Simulation summary

Within r2SCAN, cubic NbC (-4.5% biaxial strain in the (111) plane) is found to have a volume of 10.6 Å³ per atom. In experiments on unstrained NbC (Fm-3m), the volume is 11.16 Å³/atom (diffraction). Within PET-MAD-S 1.6 (machine-learned potential), Zn3SbAs [#67] (at 1.5 GPa) is found to have a volume of 21.6 Å³ per atom. SbScSe2Te [#160] was studied in PBE+D3(BJ), where its volume equals 26.2 Å³ per atom. Within Stillinger-Weber (force field), Hg7Se2Te5 [#160] is found to have a volume of 32.0 Å³ per atom. Within PET-OMat-S (machine-learned potential), SnGe [#119] is found to have a volume of 23.8 Å³ per atom. Within WC, TiHfPb2O6 [#160] is found to have a volume of 13.1 Å³ per atom. Within WC, cubic SnSrO3 [#221] is found to have a volume of 13.7 Å³ per atom. Measurements on SnSrO3 (Pnma) find a volume of 13.13 Å³/atom (diffraction). zinc-blende BP [F-43m] (-1.5% biaxial strain in the (111) plane) was studied in PET-OMAD-S (machine-learned potential), where its volume equals 11.2 Å³ per atom. Measurements on unstrained BP (F-43m) find a volume of 11.77 Å³/atom (diffraction). Within MACE-MPA-0 (machine-learned potential), Zr3CN2 [#164] is found to have a volume of 12.5 Å³ per atom. LiS [#194] was studied in SevenNet-l3i5 (machine-learned potential), where its volume equals 16.4 Å³ per atom. Within rev-vdW-DF2, fluorite-type CoSi2 [#225] is found to have a volume of 12.8 Å³ per atom. Measurements on it find a volume of 12.87 Å³/atom (diffraction). Within SevenNet-0 (machine-learned potential), AlGaIn2O6 [#8] (-2% biaxial strain in the (001) plane) is found to have a volume of 11.8 Å³ per atom. Within GFN1-xTB (tight binding), CrVTi4C4 [#12] (-1.2% biaxial strain in the (001) plane) is found to have a volume of 10.3 Å³ per atom. MnBiO3 [#146] was studied in PBE (remark: not the ground state), where its volume equals 12.6 Å³ per atom. Within PBE, AlPdYO4 [#107] is found to have a volume of 12.8 Å³ per atom. CoNiO2 [R-3m] (-3.6% biaxial strain in the (0001) plane) was studied in rigid-ion Morse (force field), where its volume equals 8.9 Å³ per atom. Within PBEsol, WHfO5 [#25] (+2% biaxial strain in the (001) plane) is found to have a volume of 14.5 Å³ per atom. MoWS4 [#187] was studied in PBE+D3(BJ), where its volume equals 17.3 Å³ per atom. AlInGa2O6 [P-3m1] (-0.5% biaxial strain in the (0001) plane) was studied in PET-MAD-S 1.6 (machine-learned potential), where its volume equals 10.6 Å³ per atom. AgNa4Cl5 [Immm] (-1.5% biaxial strain in the (001) plane) was studied in CHGNet 0.3.0 (machine-learned potential), where its volume equals 22.5 Å³ per atom. GaInAsP [#8] was studied in PET-OMat-S (machine-learned potential), where its volume equals 25.0 Å³ per atom. KNaFeF4 [I4mm] (at 6 GPa) was studied in PET-OMat-S (machine-learned potential), where its volume equals 14.0 Å³ per atom. Within CHGNet 0.3.0 (machine-learned potential), BeTeO4 [#82] is found to have a volume of 15.1 Å³ per atom. Within MACE-MPA-0 (machine-learned potential), TiGeO4 [#216] is found to have a volume of 23.1 Å³ per atom. Within PET-OMat-S (machine-learned potential), Ti3Bi [P63/mmc] is found to have a volume of 18.9 Å³ per atom. Li2PdIn [F-43m] (+0.75% uniaxial strain along [111]) was studied in PET-MAD-S 1.6 (machine-learned potential), where its volume equals 16.1 Å³ per atom. Within PBEsol, W5Mo2 [Fmmm] (+3.6% uniaxial strain along [010]) is found to have a volume of 15.8 Å³ per atom. Within PBEsol, Zn4HgS5 [#160] (-1% uniaxial strain along [1-100]) is found to have a volume of 20.3 Å³ per atom. Sn4Cu3Au [#10] was studied in SevenNet-l3i5 (machine-learned potential), where its volume equals 20.4 Å³ per atom. Within PBE, Ta2AsP [Imm2] (-2% biaxial strain in the (001) plane) is found to have a volume of 16.4 Å³ per atom. SnGeO4 [#88] was studied in optB88-vdW, where its volume equals 11.0 Å³ per atom. ZrCl4 [#13] was studied in PBE+D3(BJ), where its volume equals 27.6 Å³ per atom. In the lab, ZrCl4 (P2/c) shows a volume of 27.82 Å³/atom (diffraction).